Computed values

With HSE06, we obtain for monoclinic BeSnPSb (space group Cc) a volume of 23.4 Å³ per atom.
Calculations on tetragonal TaNbNi (space group P4/nmm) with SevenNet-l3i5 (machine-learned potential) yield a volume of 15.9 Å³ per atom.
With r2SCAN, we obtain for orthorhombic copper monoxide (CuO) (space group Cmce) (ε_[100] = +1%, uniaxial) a volume of 10.3 Å³ per atom. Experimentally, unstrained CuO (C2/c) has a volume of 10.11 Å³/atom (diffraction).
Calculations on orthorhombic ordered LaCuAs0.75P0.25 (space group Imm2) (under 1.5 GPa) with r2SCAN yield a volume of 20.8 Å³ per atom.
Calculations on tetragonal Fe2PdB2 (space group P4/mbm) with LDA yield a volume of 9.0 Å³ per atom.
With B3LYP, we obtain for tetragonal CaIn2Se4 (space group P-42m) a volume of 34.3 Å³ per atom.
With LDA, we obtain for Hf3TaC4 (space group Pm-3m) a volume of 11.6 Å³ per atom.
With r²SCAN+D3(BJ), we obtain for trigonal In2GaSe2S (space group P3m1) a volume of 26.7 Å³ per atom.